First-principles data

Ba<sub>3</sub>Ti<sub>2</sub>S<sub>7</sub> (space group I4/mmm), at 1 GPa | PBEsol | change in volume: -1.419 %
ScNaS<sub>2</sub> (space group R-3m) | LDA | volume: 19 Å³/atom
MgSiO<sub>3</sub> (space group C2/m), +2.4% biaxial strain in the (001) plane, other dimensions held | DD-RSH-CAM | calculated smallest direct gap: 8.710 eV [experiment: unstrained MgSiO3 (enstatite, Pbca): band gap 8.8 eV (300 K, normal-incidence specular reflectance)]
MgCdHg4Te6 (space group P3m1), +1.5% biaxial strain in the (0001) plane, other dimensions held | r2SCAN | energy relative to the unstrained cell: 4.362 meV/atom | mean in-plane stress, positive in tension: 1.271 GPa
Be<sub>2</sub>Mg<sub>2</sub>SeTe<sub>3</sub> (space group R3m) | r2SCAN | volume: 26 Å³/atom
In<sub>3</sub>AlN<sub>2</sub>As<sub>2</sub> (space group C2) | r2SCAN (remark: without LO-TO splitting) | highest zone-center phonon: 650 cm-1
CuAt (space group F-43m) | HSE06 | volume: 31 Å³/atom
Te (space group R-3), at 1 GPa | r²SCANh | volume: 35 Å³/atom [experiment: Te (P3121) at ambient pressure: volume 33.94 Å³/atom (diffraction)]
MgCd<sub>2</sub>HgSSe<sub>3</sub> (space group Pm) | HSE06 | density: 5.422 g/cm³ | mean distance to the nearest neighbour: 2.571 Å | lattice constant a: 7.367 Å | lattice constant b: 4.281 Å | lattice constant c: 7.393 Å | β of the conventional cell: 109.3 °
Sn<sub>5</sub>GeSi<sub>3</sub>C (space group Cm) | HSE06 | formation energy: 0.4 eV/atom
CaYbCo<sub>4</sub>Ge<sub>4</sub> (space group Cmmm) | MACE-MPA-0 (machine-learned potential) | transverse speed of sound in a polycrystal: 2.727 km/s | elastic Debye temperature: 357.1 K
BaMgPt<sub>2</sub>O<sub>6</sub> (space group Amm2) | r2SCAN | volume: 12 Å³/atom